vdW-DF-cx gives Br3HSi [P6_3] (at p = 8 GPa) a volume of 20.4 Å³ per atom.

r2SCAN meta-GGA predicts that MoPd5Si4 [P4/mmm] has a volume of 14.1 Å³ per atom.

r2SCAN-L gives CaMg5Se6 [C2/m] a hole mass (harmonic mean over directions) of 0.436 m_e.

rMS-RPBEl gives Mn2NbO8V [P2/m] a density of states within about 0.4 eV of the Fermi level of 0.343 states/eV per atom, a spin polarisation near the Fermi level of 23.28 % and a largest spin moment on one atom of 2.995 μB.

HSE06 hybrid DFT gives BaCaO6Sn2 [P4/mmm] a calculated band gap of 3.07 eV.

vdW-DF2 gives Cu7Pb [Fm-3m] a volume of 15.1 Å³ per atom.

DFT-LDA gives Au2InSc3 [P4/mmm] a density of states within about 0.2 eV of the Fermi level of 0.772 states/eV per atom.

MS2 predicts that BaCrO8V2 [P-3m1] (remark: doubtful: it includes the strain energy of another functional's geometry) has a formation energy of -2.42 eV per atom.

HSE12 predicts that ClMoO3Rb [P2_1/m] has a calculated smallest direct gap of 1.649 eV.

HSE06 hybrid DFT predicts that Cs2GeClBr3 [Immm] has an onset of strong absorption (10 per μm) of 2.325 eV, a refractive index at 589 nm of 2.384, a refractive index at 193 nm of 1.452 and an extinction coefficient at 193 nm of 0.674.

WC predicts that Heusler AlCo2Ti [Fm-3m] (under uniaxial strain of +2% in the [001] direction) has a density of states within about 0.2 eV of the Fermi level of 0.497 states/eV per atom, a mean Fermi velocity of 2.841 10⁵ m/s, a spin polarisation near the Fermi level of 59.84 % and a largest spin moment on one atom of 0.575 μB. In experiments on unstrained AlCo2Ti (Fm-3m), the ordered moment is 0.35 μB (for Co).

HSE06 hybrid DFT gives Bi2FeO6Ti [R3] a magnetic moment of 0.40 μB per atom.